## NaO (P6_3/mmc)
PBEsol+D3(BJ) results
volume: 11.8 Å³/atom
lab value: NaO (P-62m): volume 12.48 Å³/atom (diffraction)

## ZrPdNi2Si4 (Pm)
DFT-PBEsol results
volume: 13.7 Å³/atom

## Co12Ag3Pd (P-6m2)
EAM (force field) results
elastic constant C44: 49.17 GPa
Poisson's ratio (Hill average): 0.353
longitudinal speed of sound in a polycrystal: 4.984 km/s
transverse speed of sound in a polycrystal: 2.378 km/s
elastic Debye temperature: 341.9 K

## Hf3AuN (Pm-3m), -2% biaxial strain in the (110) plane
DFT (r2SCAN) results
density of states within about 0.2 eV of the Fermi level: 0.525 states/eV per atom
energy relative to the unstrained cell: 13.58 meV/atom
mean in-plane stress, positive in tension: -6.771 GPa

## Mo4ReS9Te (Cm), ε_biax = -2.4% in the (001) plane, all other strains zero
r²SCAN+D3(BJ) results
density of states within about 0.4 eV of the Fermi level: 0.369 states/eV per atom
spin polarisation near the Fermi level: 18.37 %
largest spin moment on one atom: 0.512 μB

## In6S7 (P2_1/m), -0.8% [010] uniaxial strain
DFT (r2SCAN) results
longest distance from In to its first shell of neighbours: 3.089 Å
mean transverse strain: 0.247 %

## SbGaCl6 (R-3)
DFT (r2SCAN) results
bulk modulus: 30 GPa

## GaAlS3 (Cmc2_1)
SCAN results
remark: doubtful: it includes the strain energy of another functional's geometry
formation energy: -1.03 eV/atom

## LaNi2In (Amm2)
SevenNet-l3i5 (machine-learned potential) results
lowest optical phonon at the zone centre (negative if imaginary): 78.10 cm⁻¹

## SrMg2Au2Sn2 (R-3m)
hybrid DFT (HSE06) results
density of states within about 0.2 eV of the Fermi level: 0.189 states/eV per atom

## Sc3As2Se (P6_3/mmc), -3% [0001] uniaxial strain
PET-OMat-S (machine-learned potential) results
volume: 20.5 Å³/atom

## IrCu2Te6 (P-31m)
DFT-PBEsol results
density of states within about 0.2 eV of the Fermi level: 0.585 states/eV per atom

## ZrNbN (P4/nmm)
PBEsol+DMFT results
largest lasting moment of a d shell in the paramagnet: 0.107 μB
largest instantaneous moment of a d shell: 1.709 μB
mass enhancement of the quasiparticles: 1.070

## Au9CuAg2 (Cmmm), P = 4 GPa
EAM (force field) results
volume: 16.1 Å³/atom

## Ba2SrHgO4 (P2/m)
DFT-PBEsol results
lowest optical phonon at the zone centre (negative if imaginary): -71.94 cm⁻¹

## HfAu5Zn4 (P4/mmm), +2% (001) biaxial strain
TM results
density of states within about 0.2 eV of the Fermi level: 0.413 states/eV per atom

## Ag5PdAl9 (R3), +2.4% (10-10) biaxial strain
PET-OMat-S (machine-learned potential) results
energy relative to the unstrained cell: 7.694 meV/atom
mean in-plane stress, positive in tension: 2.792 GPa

## CrSn2 (P6_222)
DFT-PBEsol results
volume: 19.6 Å³/atom
lab value: CrSn2 (Fddd): volume 19.60 Å³/atom (diffraction)

## Pd7PbP2 (I4/mmm)
DFT (r2SCAN) results
formation energy: -0.45 eV/atom

## Sr2TeSeV4O16 (C2/m), P = 3 GPa
hybrid DFT (HSE06) results
calculated smallest direct gap: 2.320 eV

## ZrNbMn4 (F-43m), up-up-down-down magnetic structure
rev-vdW-DF2 results
magnetic moment: 0.00 μB/atom

## W2Ir4CuNi (P4/nmm), +3% (001) biaxial strain
DFT (r2SCAN) results
volume: 14.3 Å³/atom

## Ti2Ni4ZnAl (P-3m1)
DFT (r2SCAN) results
volume: 13.0 Å³/atom

## Mg2Co2Pb (P4/mbm)
DFT-PBEsol results
density of states within about 0.2 eV of the Fermi level: 0.742 states/eV per atom
spin polarisation near the Fermi level: 8.95 %
shear modulus (Hill average): 32.40 GPa
Young's modulus (Hill average): 86.41 GPa
elastic constant C11: 143.8 GPa
elastic constant C12: 95.46 GPa